At the r2SCAN level, LaNiO<sub>3</sub> (R-3c) shows a unit-cell parameter a of 5.461 Å and a c-axis length of 13.08 Å. In experiments on it, a = 5.452, c = 13.157 Å (295 K, X-ray powder diffraction).
According to rVV10, Cl substituting for Se (site 4 of 6) in In2Ga2SSe3 (P3m1) (4.17% Cl) has a unit-cell parameter a of 3.933 Å, a c-axis length of 32.70 Å, a mean dopant–neighbour distance over the 3 closest atoms of 2.721 Å and an atomic volume change ΔΩ/Ω<sub>0</sub> of -0.078 %.